Computed values

Mg3Hg4S5Se2 (space group #160) by PBEsol+D3 => direction-averaged hole mass mh (harmonic mean) 0.200 m_e
Ag3VS2Te2 (space group Cmm2) by PET-MAD-S 1.6 (machine-learned potential) => cell volume per atom 30.0 A^3/atom
FeAuF6 (space group #148) by DFT (LDA) (remark: doubtful: it includes the strain energy of another functional's geometry) => formation energy -1.64 eV per atom
ordered Sn0.2Si0.3Ge0.5 (space group #160), under +1.5% shear between [0001] and [1-100] by DFT (r2SCAN) => E_strain 0.723 meV per atom, tangential stress 0.641 GPa
SrCaZrPbO6 (space group #146) by SevenNet-0 (machine-learned potential) => formation energy -2.50 eV per atom
MgCd3S2TeSe (space group #8) by DSH => theoretical VBM–CBM gap 2.43 eV
In4Bi3P (space group #215) by hybrid DFT (HSE06) => theoretical VBM–CBM gap 0.00 eV
InGa2AlN2Sb2 (space group #6) by DFT (r2SCAN) => Sb-site bond length averaged over the 4 nearest neighbours 2.868 Å
PbB2SnO6 (space group #148), under uniaxial strain of +2% in the [0001] direction by DFT (r2SCAN) => lowest zone-centre optic mode frequency (negative when imaginary) 81.20 cm⁻¹, average ε∞ 3.684, static refractive index n(0) averaged over directions 1.919, optical anisotropy Δn (ne − no) -0.073
MnFe2Co (space group #139) by DFT-PBEsol (remark: doubtful) => vL (polycrystal) 6.441 km/s, speed of sound (shear waves, polycrystal) 3.938 km/s, ΘD (elastic) 590.6 K
ZnSn2 (space group Fm-3m) by AM05 => directionally averaged bare plasma frequency 7.422 eV, direction-averaged ρλ 10.82 10⁻¹⁶ Ω m²
HfMoTi2Si4 (space group #6) by HISS+SOC => density of states N(E) averaged over approximately EF ± 0.2 eV 0.335 states/eV per atom
ordered GaP0.5Sb0.5 (space group #160) by DFT-PBEsol => cell volume per atom 24.2 A^3/atom
Cu4Zr2Se3S3 (space group #8) by MN15 => theoretical smallest direct gap 2.999 eV
ZnHgSeTe (space group #156), +3% biaxial strain parallel to (001) by hybrid DFT (HSE06) => theoretical smallest direct gap 0.259 eV
Mg2CaBN3 (space group #194), -1.5% biaxial strain parallel to (0001) by DFT (r2SCAN) => a-axis lattice constant 3.784 Å, c lattice constant 15.77 Å, ρ 2.404 g/cm^3, ⟨dNN⟩ 1.758 Å, min. Mg–1NN distance 2.029 Å, maximum first-shell Mg–neighbour separation r_max 2.257 Å
TiCuAl4 (space group P4/mmm) by DFT (r2SCAN) => density of states N(E) averaged over approximately EF ± 0.2 eV 0.574 states/eV per atom, directionally averaged bare plasma frequency 4.968 eV, basal-plane Drude plasma energy ħω_p 5.356 eV, free-carrier plasma energy in the c direction 4.082 eV, direction-averaged ρλ 12.39 10⁻¹⁶ Ω m², ab-plane ρ × λ 10.79 10⁻¹⁶ Ω m²
Ba2LaRuO6 (space group #2), (100) plane strained biaxially by +1%, remaining dimensions unchanged by DFT-PBEsol (remark: not the ground state; without LO-TO splitting) => highest Γ-point phonon frequency 711 cm⁻¹
HfZrCoNi (space group #38) by hybrid DFT (HSE06) => formation energy -0.27 eV per atom
Cs2SrZn2Se3S (space group Cm) by DFT-PBEsol => me* 0.25 m_e
In3Al2AsSb4 (space group #160), +1% biaxial strain parallel to (10-10) by DFT-PBEsol => lowest zone-centre optic mode frequency (negative when imaginary) 27.44 cm⁻¹
InVO4 (space group #30) by DFT (r2SCAN) (remark: without LO-TO splitting) => highest Γ-point phonon frequency 884 cm⁻¹; vs experimental value: InVO4 (Cmcm): highest zone-centre phonon 918 cm⁻¹ (Raman)
Zr2Fe2Al (space group Immm) by DFT (r2SCAN) => density of states N(E) averaged over approximately EF ± 0.2 eV 0.643 states/eV per atom
NaMnSb (space group #129) by DFT (r2SCAN) (remark: not the ground state; without LO-TO splitting) => highest Γ-point phonon frequency 188 cm⁻¹